{"compound": "α-TiPd", "method": "B3LYP", "Ti spin magnetic moment m_s [μ_B]": 0.86}
{"compound": "Sr5Nb4O15", "space_group": "P-3c1", "method": "DFT (PBEsol)", "formation energy per atom [eV per atom]": -3.0}
{"compound": "nantokite (copper monochloride)", "lab value": "bulk modulus 39.3 GPa (sphalerite)", "method": "r²SCAN+rVV10", "bulk modulus B [GPa]": 61}
{"compound": "Cr3Ir", "space_group": "Pm-3n", "method": "r²SCAN+rVV10", "Cr spin magnetic moment m_s [μ_B]": 1.96}
{"compound": "FeSi-type RuGe", "method": "r²SCANh", "formation energy per atom [eV per atom]": -0.4}
{"compound": "yttrium trichloride", "space_group": "C2/m", "lab value": "a = 6.92, b = 11.94, c = 6.44 Å (diffraction, on the paper's own axes)", "method": "r2SCAN meta-GGA", "a-axis length [angstrom]": 6.928, "b lattice parameter [angstrom]": 11.963, "cell length c [angstrom]": 6.582, "beta [deg]": 110.02}
{"compound": "zircon-type erbium vanadate", "lab value": "volume 13.17 Å³/atom (diffraction)", "method": "r²SCAN0", "volume per atom [A^3/atom]": 13}
{"compound": "perovskite neodymium scandium oxide", "method": "B3LYP", "G (polycrystalline average) [GPa]": 86.3, "polycrystalline elastic modulus E [GPa]": 220, "polycrystalline Poisson's ratio ν": 0.277, "elastic constant C11 [GPa]": 284, "elastic constant C12 [GPa]": 112, "elastic constant C13 [GPa]": 118}
{"compound": "rock-salt lead monotelluride", "space_group": "Fm-3m", "lab value": "C44 13.4 GPa (300 K)", "method": "revPBE", "elastic constant C33 [GPa]": 94.0, "elastic constant C44 [GPa]": 13.8, "elastic constant C66 [GPa]": 13.8}
{"compound": "wurtzite aluminium nitride", "space_group": "P63mc", "lab value": "a = 3.112, c = 4.982 Å (300 K)", "method": "PBE+D3", "a-axis length [angstrom]": 3.109, "cell length c [angstrom]": 4.979}
{"compound": "PbCl2-type thorium disulphide", "lab value": "volume 22.25 Å³/atom (diffraction)", "method": "rev-vdW-DF2", "volume per atom [A^3/atom]": 22}
{"compound": "Heusler Cu2NiSn", "lab value": "Cu2NiSn (alloy, Fm-3m): formation enthalpy -56.39 kJ/mol (298 K, tin solution drop calorimetry)", "method": "vdW-DF2", "formation energy per atom [eV per atom]": 0.2}
{"compound": "BaSm2ZnO5", "space_group": "Pnma", "method": "BLYP", "remark": "4f levels left out", "computed band gap [eV]": 3.1}
{"compound": "beta-strontium carbodiimide", "space_group": "R-3m", "lab value": "a = 3.973, c = 15.028 Å (293 K, diffraction)", "method": "optB86b-vdW", "a-axis length [angstrom]": 3.945, "cell length c [angstrom]": 15.160}
{"compound": "rhombohedral dibismuth tritelluride", "lab value": "a = 4.38, c = 30.36 Å (trigonal, layered)", "method": "rev-vdW-DF2", "a-axis length [angstrom]": 4.423, "cell length c [angstrom]": 31.160}
{"compound": "CsCl-type TiFe", "lab value": "a = 2.978 Å (CsCl type, about 50 at% Fe)", "method": "AM05", "a-axis length [angstrom]": 2.914}
{"compound": "alpha-dysprosium sesquisulfide", "lab value": "volume 21.40 Å³/atom (diffraction)", "method": "revTPSS", "volume per atom [A^3/atom]": 21}
{"compound": "hexagonal dicerium trioxide", "method": "r²SCAN+D4", "remark": "in its own antiferromagnetic order", "total magnetic moment per atom [Bohr magnetons per atom]": 0.0}
{"compound": "dipotassium sulfate", "space_group": "Pnma", "method": "PBE+D3", "remark": "the highest of several in any direction", "zone-center LO phonon frequency [cm⁻¹]": 1148}
{"compound": "hcp Tm", "space_group": "P63/mmc", "lab value": "C33 81.5 GPa (ultrasonic velocities at room temperature), C44 28.2 GPa (ultrasonic velocities at room temperature)", "method": "revPBE+D3", "elastic constant C33 [GPa]": 97.0, "elastic constant C44 [GPa]": 32.2, "elastic constant C66 [GPa]": 32.4}
{"compound": "Rb3Ta2AsS11", "space_group": "Cc", "system": "geometry optimized at the r²SCAN+rVV10 level", "lab value": "optical gap 2.21 eV (powder, electronic absorption spectroscopy)", "method": "PBEsol+DMFT at 600 K with a fixed double counting, paramagnetic", "computed band gap [eV]": 2.3}
{"compound": "defect stannite HgIn2Te4", "system": "geometry optimized at the r²SCAN+rVV10 level", "lab value": "HgIn2Te4 (I-4): volume 33.81 Å³/atom (diffraction)", "method": "AFQMC", "remark": "in a supercell of 7 atoms, carried to the infinite crystal by the RPA", "volume per atom [A^3/atom]": 35}
{"compound": "Ba3Sr2Ti5O15", "space_group": "C2/m", "lab value": "Ba0.6Sr0.4TiO3 (alloy, Pm-3m): smallest direct gap 3.55 eV (film, optical transmission)", "method": "revTPSS", "computed smallest direct gap [eV]": 2.03}
{"compound": "tetrapotassium hexaniobate", "space_group": "Pna21", "lab value": "volume 15.55 Å³/atom (diffraction)", "method": "B3LYP", "volume per atom [A^3/atom]": 16}